We ran DFT (r2SCAN) on HfMnCuRh (space group F$\bar{4}$3m) and found that its density of states within about 0.2 eV of the Fermi energy is 0.635 states/eV per atom, its mean magnitude of the group velocity on the Fermi surface is 4.747 10⁵ m/s, its spin polarisation in the vicinity of the Fermi level is -2.07 % and its largest single-site spin moment (m$_{max}$) is 4.149 μ_B. When HfV$_{3}$B$_{8}$ (space group P6/mmm) is calculated with DFT (PBEsol), the heat of formation is -0.85 eV/atom. When K5AgO2Po (space group P4/mmm) is calculated with optB88-vdW, the harmonic average of the effective mass of holes over crystal directions is 1.386 m₀. When Al$_{5}$BN$_{6}$ (space group P31m) (+1% axial strain in the [0001] direction) is calculated with DFT (r2SCAN), the calculated lowest direct bandgap is 5.275 eV. When CaAlSi (space group I4$_{1}$md) is calculated with DFT (PBEsol), the lowest zone-centre optic mode frequency (negative when imaginary) is 118.0 cm-1, the phonon-limited in-plane resistivity ρ$_{ab}$ at 300 K is 99.34 uOhm cm, the phonon-limited electrical resistivity ρ$_{c}$ at 300 K is 106.2 uOhm cm, the EPC constant λ is 1.357 and the electronic mean free path at T = 300 K is 2.084 nm. We ran DFT (r2SCAN) on MgTiCuZn (space group F$\bar{4}$3m) and found that its mass density is 5.546 g/cc, its average distance from each atom to its closest neighbor is 2.694 Å, its a is 6.222 Å and its mean bond length between the Ti site and its 8 nearest neighbours is 2.694 Å. We ran DFT (PBEsol) on ScGa$_{2}$N$_{3}$ (space group Imm2) and found that its m$_{e}$* is 0.30 m₀. When Cu$_{4}$TiSe$_{4}$ (space group I$\bar{4}$2m) (keeping the Cu$_{4}$TiS$_{4}$ lattice) is calculated with hybrid DFT (HSE06), the calculated lowest direct bandgap is 2.445 eV. When unstrained Cu4TiSe4 (cubic, sulvanite-related 2x2x2 superstructure, F-43c) is measured, the smallest direct gap is 1.31 eV (powder, diffuse reflectance). We ran CAM-B3LYP on AcAgOS (space group P4/nmm) and found that its lowest zone-centre optic mode frequency (negative when imaginary) is 35.22 cm-1. When AuAlS$_{2}$ (space group Pccm) is calculated with MACE-MPA-0+D3(BJ) (machine-learned potential), the average volume per atom is 21.1 Å³/atom. When Ca$_{3}$MgRh$_{4}$N$_{4}$ (space group I4/mmm) is calculated with SevenNet-l3i5 (machine-learned potential), the heat of formation is -0.48 eV/atom. We ran DFT-LDA on zinc-blende GaAs (space group F-43m) (+3.6% uniaxial strain along [111], other dimensions held) and found that its total energy per atom referenced to zero strain is 12.79 meV per atom and its uniaxial stress (tension positive) is 4.906 GPa. When VTe$_{2}$ (space group P$\bar{3}$m1) (+3.6% [1$\bar{1}$00]/[0001] shear strain) is calculated with HSE06+D3(BJ), the lowest zone-centre optic mode frequency (negative when imaginary) is 103.9 cm-1. We ran PET-OMat-S (machine-learned potential) on Li$_{6}$S$_{2}$Se (space group I4/mmm) and found that its heat of formation is -1.33 eV/atom. We ran PBEsol+DMFT on quaternary Heusler MnCoNiSn (space group F$\bar{4}$3m) (-1% biaxial strain parallel to (001)) and found that its largest persistent d-electron local moment in the paramagnet is 3.593 μ_B and its maximum equal-time d-shell moment is 3.732 μ_B. We ran DFT (r2SCAN) on TaZnPtNi (space group I$\bar{4}$m2) and found that its heat of formation is -0.37 eV/atom. When delafossite AgInO2 (space group R-3m) is calculated with SOGGA, the lowest zone-centre optic mode frequency (negative when imaginary) is 83.28 cm-1. We ran hybrid DFT (HSE06) on Ti$_{4}$W (space group I4/m) and found that its heat of formation is 0.08 eV/atom. When Ga$_{2}$AlNP$_{2}$ (space group I$\bar{4}$m2) (+3% axial strain in the [001] direction) is calculated with DFT (r2SCAN) (remark: without LO-TO splitting), the top zone-centre optical mode is 530 cm-1. When SrZn$_{2}$P$_{2}$ (space group I4/mmm) is calculated with TM, the calculated lowest direct bandgap is 0.619 eV. Measurements on SrZn2P2 (P-3m1) find a smallest direct gap of 1.89 eV (powder, diffuse reflectance). When Hf$_{3}$Te$_{2}$ (space group I4/mmm) is calculated with SCAN+rVV10, the average volume per atom is 24.5 Å³/atom. When Ca2Mg3Pd2 (space group C2/m) is calculated with hybrid DFT (HSE06), the heat of formation is -0.59 eV/atom. When ZnInAsSe (space group R3m) is calculated with MACE-MPA-0 (machine-learned potential), the average volume per atom is 26.9 Å³/atom. When Al$_{2}$BPAs$_{2}$ (space group P3m1) (+0.5% biaxial strain parallel to (0001)) is calculated with MACE-MPA-0 (machine-learned potential), the average volume per atom is 19.6 Å³/atom. When Ba3V2O8 (space group R-3m) (at 8 GPa) is calculated with vdW-DF3-opt1, the average volume per atom is 14.4 Å³/atom. Experimentally, Ba3V2O8 (R-3m) at ambient pressure has a volume of 15.79 Å³/atom (diffraction). When HfAu (space group P4/nmm) is calculated with DFT (PBEsol), the heat of formation is -0.57 eV/atom. When Ti$_{2}$CoAl$_{2}$ (space group P$\bar{1}$) is calculated with v2-sregTM, the calculated band gap is 0.00 eV. We ran hybrid DFT (HSE06) on CaMgSe$_{2}$ (space group Cmcm) (keeping the CaMgS$_{2}$ lattice) and found that its average distance from each atom to its closest neighbor is 2.550 Å and its d$_{avg}$ (Se site to first-shell neighbours) is 2.722 Å. When Sr2RuHgO6 (space group C2/m) is calculated with DFT (PBEsol), the density of states within about 0.2 eV of the Fermi energy is 0.455 states/eV per atom, the spin polarisation in the vicinity of the Fermi level is 93.39 % and the largest single-site spin moment (m$_{max}$) is 1.049 μ_B. We ran r²SCAN+SOC on WO$_{3}$ (space group Pbcm) (+1.5% axial strain in the [100] direction) and found that its average volume per atom is 14.0 Å³/atom. Experimentally, unstrained WO3 (P21/c) has a volume of 13.24 Å³/atom (diffraction). We ran GAM on CsNa$_{2}$CuO$_{2}$ (space group I4/mmm) (remark: without LO-TO splitting) and found that its top zone-centre optical mode is 543 cm-1. When InAg6Al (space group P4/mmm) is calculated with hybrid DFT (HSE06), the density of states within about 0.2 eV of the Fermi energy is 0.247 states/eV per atom.